Task: estimate the PBE+D3(BJ) result for a two-dimensional (2D) nanosheet of ordered Bi2S1.5Te1.5 (Cm, no. 8) (layer count 1).
Answer: avg. NN distance r_NN 2.907 Å, vertical height h between the lowest and highest atoms 7.336 Å, a-axis lattice constant 4.167 Å and unit cell dimension b 7.194 Å

Q: What does MACE-MPA-0 (machine-learned potential) give for WSn3S8 (R-3m, no. 166)?
A: The bulk modulus B is 36 GPa.

Q: What does DFT-PBEsol give for Se incorporated on the S sublattice (Se_S) in rocksalt lanthanum monosulfide (Fm-3m, no. 225) (x_Se = 3.7%)?
A: The DOS near E_F (about ±0.4 eV) is 0.498 states/eV per atom.

Q: What does DFT-PBEsol give for the (11-20) surface of WAlN2 (P3m1) (8.9 Å film)?
A: The DOS near E_F (about ±0.2 eV) is 0.283 states/eV per atom.

Task: estimate the optB86b-vdW result for the (100) surface of Ti2PtPdSi2 (Pmn21) (3.8 Å film).
Answer: calculated E_gap 0.00 eV

Task: estimate the PBE+D3(BJ) result for the (111) surface of ordered Mg0.25Cd0.75 (Pm-3m, no. 221) (film 7.7 angstroms in thickness).
Answer: work function Φ 3.87 eV

Q: What does DFT-r2SCAN give for the (10-10) surface of CoNi2Al3 (P-3m1) (10.5 Å film)?
A: The work function Φ is 4.46 eV.

Q: What does PET-OMat-S (machine-learned potential) give for In incorporated on the Cd sublattice (In_Cd) in ordered CdSnAs0.5P1.5 (C2, no. 5) (1-in-8 replacement)?
A: The ΔE_sub is 0.02 eV.

Q: What does DFT-PBE give for Ti2NbN3 (I4/mmm) (remark: doubtful: it includes the strain energy of another functional's geometry)?
A: The E_form is -1.42 eV/atom.

Q: What does rev-vdW-DF2 give for Bi substituting for Se (site 1 of 4) in HfZrSe4 (P-3m1) (1 in 24)?
A: The a-axis lattice constant is 3.741 Å, the unit-cell parameter c is 24.86 Å, the average distance from the dopant site to its 3 nearest neighbors is 3.036 Å and the change in cell volume per atom is 0.472 %.

Q: What does DFT-PBEsol give for a neutral vacant Si site (Va_Si) (site 5 of 7) in Sn5Si7 (P1, no. 1) (24-atom host supercell, Sn-rich regime) (remark: doubtful)?
A: The ΔE_f is 1.89 eV.

Task: estimate the optB88-vdW result for the (11-20) surface of AuNiSb2 (P-3m1, no. 164) (film 4.2 angstroms in thickness) (remark: doubtful: it includes the strain energy of another functional's geometry).
Answer: E_surf 0.77 J m-2

Task: estimate the DFT-r2SCAN result for yttrium niobate (YNbO4) (P2/c, no. 13).
Answer: calculated largest energy gap near the Fermi level 3.842 eV and calculated energy gap between occupied and unoccupied states 3.842 eV
As measured, YNbO4 (C2/c) has a band gap of 4.4 eV (transmittance).

Q: What does DFT-PBE give for the (001) surface of nickel(II) sulfide (NiS) (Fm-3m, no. 225) (film 11.6 angstroms in thickness)?
A: The electronic DOS g(E_F) is 0.918 states/eV per atom.

Q: What does DFT-PBE give for the (110) surface of BC8 silicon (d_slab = 9.4 Å, hydrogen termination)?
A: The z_max − z_min of the non-H nuclei in the slab is 9.146 Å and the minimum interatomic distance excluding H atoms is 2.316 Å.

Task: estimate the r²SCAN+D3(BJ) result for HfZrMo2S8 (Pm).
Answer: volume 19.8 Å^3/atom